Calculated properties

## villiaumite (FNa), substitutional lithium on the sodium site, 1 out of 16
PET-OMat-S (machine-learned potential) results
substitution energy: -0.14 eV

## Fe4Mn2CoPt (P4/mmm)
optB88-vdW results
remark: doubtful: it includes the strain energy of another functional's geometry
energy of mixing from Fe4Co3Pt and Fe4Mn3Pt in the P4/mmm structure: 18.76 meV/atom

## Ba₂NbO₆Ti (P4/mmm, No. 123)
PBEsol results
volume: 13.1 Å³ per atom

## HfO₂ (P4₂/nmc, No. 137), (1 0 0)-oriented surface, 9.0 Å thin film
PBEsol results
calculated band gap: 3.11 eV
lab value: bulk HfO2 (amorphous): band gap = 5.7 eV (electron energy loss spectroscopy)

## GeMg₂O₆Si (R3, No. 146), substitutional indium on the silicon site, 1 out of 4
r2SCAN results
substitution energy: 6.53 eV

## zinc-blende GaP (F-43m), As substituting for P, 1 in 16
PBE results
calculated widest gap near the Fermi level: 1.607 eV
calculated gap between filled and empty levels: 1.607 eV
lab value: undoped GaP (F-43m): band gap = 2.26 eV (300 K)

## In6PN5 (P31m), (10-10) surface, 16.4 Å film
PBEsol results
ionization potential: 5.03 eV

## PdPtSi₂ (Pmc2₁, No. 26), (0 1 0)-oriented surface, 17.8 Å thin film
LDA results
surface energy: 2.38 J/m²